Computed values

Crystal, Symmetry, System, Theory, Remark, Result, experimental value
K2Se, "P63/mmc, hexagonal", -, MACE-MPA-0 (machine-learned potential), -, volume 32.7 Å³/atom, K2Se (Fm-3m): volume = 37.69 Å³/atom (diffraction)
Nb4CN3, "P-3m1, trigonal", -, PET-MAD-S 1.6 (machine-learned potential), -, shear modulus (Hill average) 186.6 GPa; Young's modulus (Hill average) 454.1 GPa; elastic constant C11 517.0 GPa; elastic constant C12 192.0 GPa; elastic constant C13 87.26 GPa; elastic constant C33 637.1 GPa, -
TaW6Mo, P2/m, -, r2SCAN meta-GGA, -, density of states within about 0.2 eV of the Fermi level 0.388 states/eV per atom, -
AgSi3, "P-6m2, hexagonal", -, DFT (PBE), -, formation energy 0.47 eV/atom, -
CuIr, "P4/mmm, tetragonal", -, DFT (PBEsol), without LO-TO splitting, highest zone-center phonon 254 cm-1, -
NiFeSe2, "P-3m1, trigonal", -, PBE+SOC, -, density of states within about 0.2 eV of the Fermi level 1.058 states/eV per atom; mean Fermi velocity 2.532 10⁵ m/s, -
Hf2SrBaO6, "Pmm2, orthorhombic", -, SevenNet-l3i5+D3(BJ) (machine-learned potential), -, volume 14.3 Å³/atom, -
MnCoPt6, P4/mmm, -, DFT (PBEsol), -, magnetic moment 0.91 μB/atom, -
AlZrHfN3, "P3m1, trigonal", -, RPBE, -, density of states within about 0.2 eV of the Fermi level 0.162 states/eV per atom, -
Cd4SSe2Te, "P3m1, trigonal", P3m1 order with 10% unlike pairs, DFT (PBEsol), -, energy relative to the P3m1 order with 40% unlike pairs -0.656 meV/atom, -
WS3, "Pm-3m, cubic", +4.5% biaxial strain in the (001) plane, HSE06 hybrid DFT, -, calculated band gap 0.00 eV, -
LaNiO3, R-3c, -, MACE-MPA-0 (machine-learned potential), -, volume 11.9 Å³/atom, volume = 11.25 Å³/atom (diffraction)
α-AlLiO2, "R-3m, rhombohedral", -, r²SCAN+D3(BJ), -, electron effective mass 0.52 m_e, -
beta-AlLi, "Fd-3m, cubic", at 12 GPa, DFT (PBE), -, calculated band gap 0.00 eV, "AlLi (NaTl type, Fd-3m) at ambient pressure: band gap = 0 eV (metallic, no gap)"
Al2W, "Cmmm, orthorhombic", on the lattice of TiAl2, r2SCAN meta-GGA, -, calculated band gap 0.00 eV, -
NiBN2, "P-6m2, hexagonal", -, rVV10, -, formation energy 0.27 eV/atom, -
SnZrPb2O6, "R3m, rhombohedral", -, DFT (PBE), -, calculated band gap 2.96 eV, -
LiNO3, "R-3c, rhombohedral", -, r2SCAN meta-GGA, -, electron effective mass 4.43 m_e, -
Ge3Si3N8, "P-6, hexagonal", +1.5% biaxial strain in the (0001) plane, PBE+D3, doubtful, hole mass (harmonic mean over directions) 3.149 m_e, -
AlB7N8, "Imm2, orthorhombic", -, PET-OMat-S+D3(BJ) (machine-learned potential), -, volume 9.3 Å³/atom, -
NiFe, "Pm-3m, cubic", -, DFT (PBEsol), -, density 8.625 g/cm³; mean distance to the nearest neighbour 2.428 Å; lattice constant a 2.804 Å; mean distance from the Ni site to its 8 nearest neighbours 2.428 Å, "NiFe (tetrataenite, P4/mmm): density = 8.275 g/cm³ (calculated from cell)"
Cd4SeTe3, "Cm, monoclinic", -1.2% biaxial strain in the (100) plane, PET-OMat-S (machine-learned potential), -, "energy relative to the unstrained cell 2.165 meV/atom; mean in-plane stress, positive in tension -0.833 GPa", -
NiFe2Mn2, "Fmm2, orthorhombic", -, DFT (PBE), -, density of states at the Fermi level 1.197 states/eV per atom; spin polarisation near the Fermi level 16.73 %; largest spin moment on one atom 2.526 μB, -
Ti2TaNbSi8, Cm, -, PET-MAD-S 1.6 (machine-learned potential), -, volume 14.3 Å³/atom, -